Computed values

alpha-molybdenum(VI) oxide by HSE06+D3 (remark: D3 may have made this false) → theoretical least direct gap 4.41 eV [measured: MoO3 (orthorhombic alpha-MoO3, Pnma): smallest direct gap = 3.2 eV (nanostructure, diffuse reflectance spectroscopy)]
CdI2-type zirconium diselenide by hybrid DFT (HSE06) → volume 28.2 Å³ per atom
zirconium tin carbide MAX phase in P6_3/mmc, No. 194 by RPBE → bulk modulus 122 GPa
LiH in Fm-3m by revPBE → static dielectric constant 15.5 [measured: static permittivity = 13.2 (298 K, lithium-6 isotope)]
Bi2CdS4 in C2/m, No. 12 by DFT (r2SCAN) → volume 25.1 Å³ per atom
hexagonal close-packed lutetium by r2SCAN0 → bulk modulus 50 GPa [measured: bulk modulus = 47.6 GPa (CRC handbook value)]
rubidium tetrachlorocuprate in Cmce, No. 64 by hybrid DFT (HSE06) → formation energy -1.52 eV per atom
sodium lutetium sulfide in R-3m, No. 166 by BEEF-vdW → lattice constant a 3.919 Å, lattice constant c 19.978 Å [measured: a = 3.885, c = 19.87 Å (α-NaFeO2 type, X-ray diffraction)]
BiCdClO2 in P2_1/m, No. 11 by DFT (r2SCAN) → theoretical band gap 3.44 eV
thenardite-type cadmium orthosilicate by r2SCAN+rVV10 → bulk modulus 135 GPa [measured: bulk modulus = 119.5 GPa (by diffraction, on a single crystal)]
tenorite (copper(II) oxide) by HSEsol → spin moment of Cu 0.69 μB [measured: ordered moment = 0.65 μB (for Cu)]
GaF3 in R-3c, on the r2SCAN structure by CAM-B3LYP → theoretical band gap 11.04 eV [measured: band gap = 9.8 eV]